- AlScY₂N₄ (I4̄, tetragonal): HSE06 theoretical widest DOS gap near the Fermi level E_F 3.296 eV, theoretical ε(lowest unoccupied) − ε(highest occupied) 3.296 eV
- IrCa₄O₆ (R3̄c, rhombohedral): HSE06 theoretical widest DOS gap near the Fermi level E_F 2.595 eV, largest single-site spin moment (m_max) 0.691 μ_B [experimental value: ordered moment 0.42 μB (for Ir, taking the moments' arrangement from a calculation, at 4 K, by neutron diffraction, on a powder)]
- GaRbBr₆ (P1, triclinic), Cl_{Br} (site 1 of 6), 8.33% Cl: LAK theoretical widest DOS gap near the Fermi level E_F 2.713 eV, theoretical ε(lowest unoccupied) − ε(highest occupied) 2.713 eV
- chalcopyrite CdGeAs2 (I-42d): HSE06 theoretical widest DOS gap near the Fermi level E_F 0.455 eV, theoretical ε(lowest unoccupied) − ε(highest occupied) 0.455 eV [experimental value: band gap 0.57 eV]
- In2Al2P3As (P3m1): HSE06 theoretical widest DOS gap near the Fermi level E_F 2.162 eV, theoretical ε(lowest unoccupied) − ε(highest occupied) 2.162 eV
- Cd₂Mg₂Se₃Te (C2, monoclinic), Cu_{Cd}, 8.33% Cu: PBEsol theoretical widest DOS gap near the Fermi level E_F 1.146 eV, theoretical ε(lowest unoccupied) − ε(highest occupied) 0.000 eV
- Al₃GaSb₄ (Pmm2, orthorhombic), Te_{Sb} (next to 3 Al and 1 Ga), 1 in 16: rev-vdW-DF2 theoretical widest DOS gap near the Fermi level E_F 0.727 eV, theoretical ε(lowest unoccupied) − ε(highest occupied) 0.000 eV
- Cr₄InAuS₈ (F4̄3m, cubic): HSE06 theoretical widest DOS gap near the Fermi level E_F 0.972 eV, theoretical ε(lowest unoccupied) − ε(highest occupied) 0.972 eV, largest single-site spin moment (m_max) 3.088 μ_B
- Hf₃Si₃N₈ (C2, monoclinic): r2SCAN theoretical widest DOS gap near the Fermi level E_F 2.232 eV, theoretical ε(lowest unoccupied) − ε(highest occupied) 2.232 eV
- Cd₃SSeTe (P6₃mc, hexagonal), Br_{S}, 1 in 6: r2SCAN (remark: doubtful) theoretical widest DOS gap near the Fermi level E_F 0.357 eV
- bismuth germanate (Bi₄Ge₃O₁₂) (I4̄3d, cubic), As_{Bi}, 1 in 8: r²SCAN+D3(BJ)-ATM theoretical widest DOS gap near the Fermi level E_F 4.153 eV, theoretical ε(lowest unoccupied) − ε(highest occupied) 4.153 eV [experimental value: undoped Bi4Ge3O12 (eulytite, I-43d): band gap 4.1 eV (298 K, approximate value)]
- orthorhombic barium indate, Ti_{In} (4-fold site), 1 in 8: HSE06 theoretical widest DOS gap near the Fermi level E_F 1.965 eV, theoretical ε(lowest unoccupied) − ε(highest occupied) 0.000 eV [experimental value: Ba2In2O5 (Ima2): optical gap 2.94 eV (at an unstated temperature, by diffuse reflectance spectroscopy, on a polycrystal)]
- tetragonal perovskite strontium hafnate, Te_{Hf}, 25% Te: HLE17 (remark: doubtful: the cell's symmetry or starting geometry may have kept it from a lower structure) theoretical widest DOS gap near the Fermi level E_F 2.856 eV, theoretical ε(lowest unoccupied) − ε(highest occupied) 2.856 eV [experimental value: undoped SrHfO3 (cubic perovskite, Pm-3m): band gap 6.1 eV]
- PtBr2I2 (P-1), Rh substituting for Pt, 1 in 6: LDA theoretical widest DOS gap near the Fermi level E_F 0.461 eV, theoretical ε(lowest unoccupied) − ε(highest occupied) 0.000 eV
- Cd3Zn3SSe5 (P3m1), Ga substituting for Cd (site 3 of 3), 1 in 9: HSE06 theoretical widest DOS gap near the Fermi level E_F 1.267 eV, theoretical ε(lowest unoccupied) − ε(highest occupied) 0.000 eV
- AlGaInN₃ (P3m1, trigonal), neutral V_{Al}, 24-atom cell: r2SCAN theoretical widest DOS gap near the Fermi level E_F 0.349 eV, theoretical ε(lowest unoccupied) − ε(highest occupied) 0.349 eV
- In5P2AsSb2 (F222), Zn substituting for In (next to 4 Sb), 1 in 15: HSE06 theoretical widest DOS gap near the Fermi level E_F 0.253 eV, theoretical ε(lowest unoccupied) − ε(highest occupied) 0.000 eV
- La₂CaO₄ (Fd3̄m, cubic), Cl_{O}, 1 in 16: DD-PBE0 theoretical widest DOS gap near the Fermi level E_F 4.168 eV, theoretical ε(lowest unoccupied) − ε(highest occupied) 1.761 eV, total spin magnetic moment of the cell 1 μ_B, largest single-site spin moment (m_max) 0.144 μ_B
- Bi₂Ba₄O (P2₁/m, monoclinic), neutral V_{Bi} (11-fold site), 28-atom cell: HISS theoretical widest DOS gap near the Fermi level E_F 0.300 eV, total spin magnetic moment of the cell 1 μ_B, largest single-site spin moment (m_max) 0.024 μ_B
- CdZn4SSe4 (I-4m2), neutral H interstitial, 30-atom cell: HSE06 theoretical widest DOS gap near the Fermi level E_F 1.522 eV, total spin magnetic moment of the cell 1 μ_B, largest single-site spin moment (m_max) 0.117 μ_B
- MnI₂O₆ (P2₁, monoclinic), N_{O} (site 6 of 6), 8.33% N: r2SCAN (remark: not the ground state; doubtful) theoretical widest DOS gap near the Fermi level E_F 0.819 eV, theoretical ε(lowest unoccupied) − ε(highest occupied) 0.501 eV
- M-YTaO4 (C2/c): HSE12s theoretical widest DOS gap near the Fermi level E_F 5.934 eV, theoretical ε(lowest unoccupied) − ε(highest occupied) 5.934 eV [experimental value: optical gap 5.0 eV (single crystal, absorption edge from Tauc plots of polarized transmittance)]
- CdZn2S3 (Imm2), neutral S vacancy (next to 1 Cd and 3 Zn), 30-atom cell: DD-PBE0 theoretical widest DOS gap near the Fermi level E_F 2.973 eV, theoretical ε(lowest unoccupied) − ε(highest occupied) 2.973 eV
- GeSb2Te4 (R3m), Pd substituting for Ge, 1 in 7: PBE0 (remark: doubtful) theoretical widest DOS gap near the Fermi level E_F 0.784 eV, theoretical ε(lowest unoccupied) − ε(highest occupied) 0.784 eV
- ZrIn₂F₆ (P3̄m1, trigonal), Tl_{In}, 25% Tl: HSE06 theoretical widest DOS gap near the Fermi level E_F 4.144 eV, theoretical ε(lowest unoccupied) − ε(highest occupied) 4.144 eV
- monazite-type calcium sulfate, Se_{S}, 1 in 4: HSE06 theoretical widest DOS gap near the Fermi level E_F 6.652 eV, theoretical ε(lowest unoccupied) − ε(highest occupied) 6.652 eV
- ZrHf₄S₅Se₅ (P3m1, trigonal): MGGAC theoretical widest DOS gap near the Fermi level E_F 0.903 eV, theoretical ε(lowest unoccupied) − ε(highest occupied) 0.903 eV
- Zn₂HgCd₂S₅ (Cm, monoclinic), neutral Hg_{Zn} (site 2 of 2), 30-atom cell: HSE06 theoretical widest DOS gap near the Fermi level E_F 1.850 eV, theoretical ε(lowest unoccupied) − ε(highest occupied) 1.850 eV
- MgZnO2 (P2/m), neutral O vacancy (next to 5 Mg and 1 Zn), 32-atom cell: CAM-B3LYP theoretical widest DOS gap near the Fermi level E_F 5.255 eV, theoretical ε(lowest unoccupied) − ε(highest occupied) 5.255 eV [experimental value: Mg0.5Zn0.5O (alloy): band gap 4.5 eV (film, metastable solid solution)]
- K₂TeI₄ (I4/mmm, tetragonal), neutral V_{I}, 28-atom cell: mBJ theoretical widest DOS gap near the Fermi level E_F 1.384 eV, theoretical ε(lowest unoccupied) − ε(highest occupied) 1.384 eV
- wurtzite zinc telluride (P6₃mc, hexagonal), Sn_{Te}, 1 in 18: HSE06 theoretical widest DOS gap near the Fermi level E_F 1.458 eV, theoretical ε(lowest unoccupied) − ε(highest occupied) 0.000 eV [experimental value: ZnTe (P63mc): band gap 2.3 eV (nanostructure, micro-photoluminescence of single nanowires at room temperature)]
- Cd2Zn3S5 (Cm): LDA theoretical widest DOS gap near the Fermi level E_F 1.322 eV, theoretical ε(lowest unoccupied) − ε(highest occupied) 1.322 eV